Computed values

At the hybrid DFT (HSE06) level, tetragonal Al1 In1 Se4 Zn1 [I-4] shows a formation energy of -0.86 eV per atom.
According to r2SCAN+rVV10, tetragonal Ca2 Gd1 Na1 Te4 [I4/mmm] has a formation energy of -1.72 eV per atom.
At the DFT (r2SCAN) level, orthorhombic Ac1 Cu1 S2 [Pnma] shows a formation energy of -1.71 eV per atom.
According to r2SCAN+rVV10, monoclinic Ni5 Te6 Zr3 [Cm] has a formation energy of -0.70 eV per atom.
According to DFT (r2SCAN), trigonal N1 Os1 Re3 [P-3m1] has a formation energy of -0.07 eV per atom.
When LuOCl (R-3m) is measured, the formation enthalpy is -3.39 eV/atom (powder, 298 K, oxide melt drop solution calorimetry). According to r2SCAN+rVV10, rhombohedral lutetium oxychloride [R-3m] has a formation energy of -3.46 eV per atom.
At the r2SCAN+rVV10 level, monoclinic Co3 Cr1 H4 O8 [Pm] shows a formation energy of -1.45 eV per atom.
According to r2SCAN+rVV10, monoclinic Cl5 Eu3 H1 S1 [Cm] has a formation energy of -2.34 eV per atom.
According to DFT (r2SCAN), hexagonal Al1 Sn1 Sr1 [P63/mmc] has a formation energy of -0.53 eV per atom.
According to r2SCAN+rVV10, rhombohedral Fe1 O6 Pb2 Ru1 [R3] has a formation energy of -1.36 eV per atom.
When AgGaS2 (I-42d) is measured, the formation enthalpy is -302.8 kJ/mol (298 K, EMF). At the r2SCAN+rVV10 level, chalcopyrite AgGaS2 [I-42d] shows a formation energy of -0.62 eV per atom.
At the HSE06+D3 level, tetragonal Br5 Sn2 Tl1 [I4/mcm] shows a formation energy of -0.87 eV per atom.